Computed values

- trigonal V2TaC [P-3m1]: DFT (r2SCAN) volume 12.8 Å³/atom
- LiAgAl2Se4 [I-4]: DD-r2SCANH with spin-orbit coupling calculated band gap 3.76 eV
- tetragonal ordered ZnTe0.2Se0.8 [I-4], (100) surface plane: DFT-LDA surface energy 0.62 J/m2
- monoclinic HfLa2N3 [C2/c]: DFT (r2SCAN) largest atomic moment 0.06 μB, magnetisation 0.00 T, size of the spin polarisation at Fermi level 0.00 %
- monoclinic Cd2Ge2As3P [C2], (100) surface plane: DFT (r2SCAN) surface energy 0.69 J/m2
- calcia, lithium at an interstitial site: a hydrogen-like model (on r2SCAN's band mass) (remark: a hydrogen-like estimate) defect's donor level, below the conduction-band bottom 0.04 eV, defect's deepest level, from the nearer band edge 0.04 eV
- monoclinic GdK3Br3Cl3 [P2_1]: r2SCAN+U ΔSCF, scaled to measurement estimated energy of Ce³⁺'s lowest 4f-5d absorption 3.56 eV
- orthorhombic SnCdCu2Te2S2 [Fmm2], neutral copper vacancy, Cu-rich conditions: DFT (r2SCAN) formation energy 0.31 eV
- trigonal copper barium tin sulfide [P3_121]: DFT (r2SCAN) density-of-states mass of the electrons 0.17 mₑ, density-of-states mass of the holes 1.42 mₑ, electrons' least distance to the next band, among the states near their edge 0.74 eV, electron mass in the lightest direction 0.18 mₑ, electron mass in the heaviest direction 0.20 mₑ, distance from the electrons' edge to the other spin's 0.00 eV
- cubic perovskite potassium bismuthate, (110) surface plane: r2SCAN+rVV10 surface energy 1.10 J/m2
- orthorhombic RuV20Si4C7 [Cmm2], (021) surface plane: DFT (r2SCAN) surface energy 2.47 J/m2
- triclinic NbBi24Sb7Te48 [P1]: r2SCAN+rVV10 (remark: the magnetic order is undecided) largest atomic moment 1.25 μB, magnetisation 0.01 T, lead of parallel spins over the best other order 0.0 meV per magnetic atom
- triclinic Bi3SbO7 [P-1], (110) surface plane: DFT (r2SCAN) surface energy 0.40 J/m2
- AgZnInTe3 [Cm], (010) surface: the study of adsorption in HSE06+D4 (starting from r2SCAN+rVV10's structures) adsorption energy of CO by HSE06+D4 -0.35 eV
- tetragonal GeAsTe2 [P4/mmm], carbon at an interstitial site: r2SCAN+rVV10 (remark: sensitive to the k-mesh) binding energy of one added C atom -2.20 eV
- HgBe2S3 [Fdd2], (010) surface: r2SCAN+rVV10 semilocal electron affinity 3.67 eV, semilocal ionisation energy 6.28 eV
- Ce4AsS3 [I4/mmm], face: (0 0 1): DFT (PBEsol) mean surface energy of the equilibrium shape 0.83 J/m², flatness of the equilibrium shape 1, elongation of the equilibrium shape 1.02, formation energy of a 5 nm particle -1.722 eV per atom, share of the equilibrium shape on {001} 32.9 %
- Sr23Ca8AgO32 [P4/mmm]: r2SCAN0 formation energy -2.88 eV/atom
- baddeleyite-type NbON [P21/c], start: r²SCAN: GW (G0W0@r2SCAN) calculated band gap 2.55 eV; vs observed: NbON (P21/c): optical gap = 2.1 eV (at an unstated temperature, on a film)
- orthorhombic W2Nb2Ta [Cmcm]: DFT (PBEsol) shear modulus 68 GPa, Young's modulus 186 GPa
- TlAuO2 [R-3m]: r2SCAN+rVV10 shear modulus 18 GPa, Young's modulus 51 GPa
- Y4CN [R-3m], (0001) surface: the study of adsorption in HSE06 (starting from r2SCAN's structures) adsorption energy of N by HSE06 -2.51 eV
- rhombohedral Cu3Ni4 [R-3m]: DFT (r2SCAN) volume 10.9 Å³/atom
- trigonal Ga2Ti6O [P-3m1], (20-21) surface plane: DFT (r2SCAN) (remark: on (20−21), next to Ti) barrier to splitting adsorbed H2 in r2SCAN 0.05 eV, transition-state energy for splitting H2 in r2SCAN -0.47 eV
- monoclinic Ga11BiBa2O20 [Cm], (22-1) surface plane: DFT (r2SCAN) surface energy 1.27 J/m2
- trigonal HfTeS [P3m1]: rev-vdW-DF2 formation energy -1.21 eV/atom
- monoclinic CuNiCe [C2/m], (20-1) surface plane: RPBE adsorption energy of O by RPBE -2.24 eV, adsorption energy of CO by RPBE -1.38 eV, adsorption energy of O less that of CO by RPBE -0.86 eV
- orthorhombic ordered Mg0.5Zn0.5Se [Pmn2_1]: G0W0 with the Wannier-Mott model (from r2SCAN) (remark: with the binding by the Wannier-Mott model) calculated optical gap by G0W0 and the Bethe-Salpeter equation 3.48 eV
- Ce3HgO [Pm-3m]: r2SCAN+rVV10 bulk modulus 70 GPa
- hexagonal Mg3Ca4H14 [P-62m], (10-10) surface plane: DFT (r2SCAN) surface energy 0.66 J/m2
- hexagonal CuTb3GeSe7 [P6_3]: hybrid DFT (HSE06) (remark: 4f levels left out) calculated least direct gap 2.11 eV
- monoclinic TiMnLu2O6 [P2_1/c]: r2SCAN+U density 7.99 g/cm³, energy above competing phases 16 meV/atom